Calculated properties

According to r2SCAN+rVV10, ordered K₀.₅Na₀.₅AsH₂ in C2 has a total magnetic moment per atom of 0.00 μB/atom.

At the r2SCAN+rVV10 level, Na3PoTe2 in Cmcm shows an E_f of -0.77 eV atom⁻¹.

According to r2SCAN+rVV10, NaLi3S2 in Pmc21 has an E_f of -1.42 eV atom⁻¹.

At the r2SCAN+rVV10 level, lithium aluminum chloride in I4̄ shows a volume of 24.9 Å^3/atom. As measured, LiAlCl4 (P21/c) has a volume of 24.63 Å³/atom (diffraction).

At the r2SCAN level, Ra₃Ba₂Ge₃ in I4cm (remark: the magnetic order is undecided) shows a total magnetic moment per atom of 0.04 μB/atom.

According to r2SCAN, Na₂HgSiS₄ in I4̄ has a calculated lowest direct bandgap of 2.91 eV.

According to PBEsol, quasi-harmonic to first order, LaTcSi₃ in I4mm has a mean linear thermal expansivity at room temperature calculated with the PBEsol functional of 8.5 ppm/°C, an average linear thermal expansion coefficient from 300 to 1000 K calculated with PBEsol of 9.2 ppm/°C, an average Grüneisen parameter at room temperature (PBEsol) of 1.37 and an isochoric thermal pressure coefficient at room temperature calculated with the PBEsol functional of 2.85 MPa/K.

According to r2SCAN, WC-type hafnium monosulfide in P6̄m2 has an E_f of -1.69 eV atom⁻¹.

At the r2SCAN level, LiAuS in Cmme shows a static dielectric constant ε_0 of 9.1.

According to r2SCAN, CsKSn2O3 in Cm has an electronic contribution to the dielectric constant of 4.39, a wavenumber of the lowest optical phonon at the Γ point of 44 cm^-1 and an ω_max(Γ) with LO–TO splitting of 688 cm^-1.

According to r2SCAN, Ti₆NbC in P3̄m1 has a total magnetic moment per atom of 0.00 μB/atom.

According to r2SCAN, ordered K₀.₅Li₀.₅ZnBi in P3̄m1 has a volume of 26.9 Å^3/atom.

At the r2SCAN level, TaRuAs in F4̄3m shows a calculated density of 11.35 g cm⁻³, an energy above the lowest-energy combination of other phases of -26 meV atom⁻¹ and an atomisation energy per atom of 6.23 eV atom⁻¹.

According to r2SCAN+rVV10, rucklidgeite (PbBi₂Te₄) has a lowest optical phonon frequency of 29 cm^-1 and an ω_max(Γ) with LO–TO splitting of 143 cm^-1.

At the PBEsol level, CaNbO₃(OH) in P2₁ shows an E_f of -2.57 eV atom⁻¹.

At the PBE level, lithium tetrahydroborate in I4̄ shows a total magnetic moment per atom of 0.00 μB/atom.